We ran r2SCAN on fcc aluminum (at 20 GPa) and found that its DOS within ~0.2 eV of EF is 0.292 states/eV per atom, its ⟨vF⟩ is 16.29 10⁵ m/s, its ħω_p (directional average) is 12.67 eV and its directionally averaged resistivity–mean free path product is 5.396 10⁻¹⁶ Ω m². Measurements on Al (Fm-3m) at ambient pressure find a plasma energy of 15.1 eV (Drude plasma energy) and a product of resistivity and mean free path of 7.6 10⁻¹⁶ Ω m² (single crystal, by Fuchs' model, residual resistivity against thickness).
We ran LDA on HfPd2In (Fm-3m) and found that its DOS within ~0.2 eV of EF is 0.570 states/eV per atom, its ⟨vF⟩ is 4.632 10⁵ m/s, its modulus of rigidity (Hill average) is 40.84 GPa, its E_VRH is 113.9 GPa, its elastic stiffness constant C11 is 199.5 GPa and its elastic stiffness constant C12 is 169.2 GPa.
We ran PBEsol on W3Re (P42/mmc) and found that its DOS within ~0.2 eV of EF is 0.732 states/eV per atom, its modulus of rigidity (Hill average) is 139.1 GPa, its E_VRH is 366.1 GPa, its elastic stiffness constant C11 is 607.7 GPa, its elastic stiffness constant C12 is 192.6 GPa and its elastic stiffness constant C13 is 193.4 GPa.
We ran PBE on epsilon-tantalum nitride (P-62m, hexagonal) (at 6 GPa) and found that its DOS within ~0.2 eV of EF is 0.089 states/eV per atom.
When fcc silver (+1.5% shear strain between [110] and [001]) is calculated with r2SCAN (remark: doubtful), the DOS within ~0.2 eV of EF is 0.257 states/eV per atom and the strain energy is 0.150 meV/atom.
We ran PW91 on tetragonal Al2RhTi (P4/mmm, tetragonal) and found that its DOS within ~0.2 eV of EF is 0.755 states/eV per atom, its ⟨vF⟩ is 3.648 10⁵ m/s, its ħω_p (directional average) is 4.632 eV, its intraband plasma energy for polarisation parallel to the basal plane is 5.022 eV, its intraband plasma frequency ωp (E ∥ c) is 3.732 eV and its directionally averaged resistivity–mean free path product is 10.33 10⁻¹⁶ Ω m².
We ran PBE on tetragonal ZrHfN2 (P4/nmm, tetragonal) and found that its DOS within ~0.2 eV of EF is 0.308 states/eV per atom.
We ran PW91 on delta-SnAu (P6_3/mmc, hexagonal) and found that its DOS within ~0.2 eV of EF is 0.341 states/eV per atom and its ⟨vF⟩ is 11.43 10⁵ m/s.